Simulation summary

## Heusler AlNi2Ta, +1% biaxial strain in the (001) plane
WC results
lowest optical phonon at the zone centre (negative if imaginary): 115.0 cm⁻¹

## ZrHfN2Se (C2/m)
r²SCAN+D3(BJ)+SOC results
formation energy: -1.9 eV per atom

## Nb2Ni (I4/mcm)
PET-OMat-S (machine-learned potential) results
volume: 16 Å³ per atom

## AlAuHf (P-6m2)
r²SCAN+rVV10 results
density of states within about 0.2 eV of the Fermi level: 0.442 states/eV per atom
mean Fermi velocity: 5.525 10⁵ m/s
Drude plasma energy (mean over directions): 4.679 eV
Drude plasma energy (in the basal plane): 4.094 eV
Drude plasma energy (along c): 5.671 eV
resistivity times mean free path, ρλ (mean over directions): 13.69 10⁻¹⁶ Ω m²

## HgRb2GeSe4 (I-42m)
PET-OMAD-S (machine-learned potential) results
bulk modulus: 21 GPa

## InScN2 (Amm2)
HSE06 results
computed band gap: 1.8 eV

## ZnAgRuV (F-43m)
HSE06 results
computed band gap: 0.0 eV

## NbPt (Pmma), -1.6% uniaxial strain along [001]
r²SCAN+D3(BJ) results
density of states within about 0.2 eV of the Fermi level: 0.786 states/eV per atom
mean Fermi velocity: 4.419 10⁵ m/s
energy relative to the unstrained cell: 4.387 meV/atom
uniaxial stress, positive in tension: -5.692 GPa

## Mo5V (Cmmm)
LDA (VWN) results
computed band gap: 0.0 eV

## Ir3Cu (Cmmm), +2.4% uniaxial strain along [100]
PET-OMat-S (machine-learned potential) results
volume: 14 Å³ per atom

## ZnHgS2 (P3m1), on the lattice of ZnHgSe2
r2SCAN results
remark: without LO-TO splitting
highest zone-center phonon frequency: 276 cm⁻¹

## CdZn3O4 (R3m), -2.4% biaxial strain in the (11-20) plane, other dimensions held
PBEsol results
remark: doubtful: the gap is so narrow that the bands may be crossed or inverted
computed smallest direct gap: 0.103 eV
experiment: CdZn3O4 (alloy, P63mc): band gap = 2.46 eV (film, near-band-edge luminescence)

## Rh3YP (I4mm)
PBEsol results
formation energy: -0.9 eV per atom

## HfZnAg2Te4 (I-42m)
SCAN0 results
volume: 31 Å³ per atom

## Al4Ni3Ru (P4/mmm)
OFR2 results
density of states within about 0.2 eV of the Fermi level: 0.471 states/eV per atom

## AlGa3N3Sb (Cm), +2.4% biaxial strain in the (001) plane, other dimensions held
PET-OMat-S (machine-learned potential) results
remark: without LO-TO splitting
highest zone-center phonon frequency: 538 cm⁻¹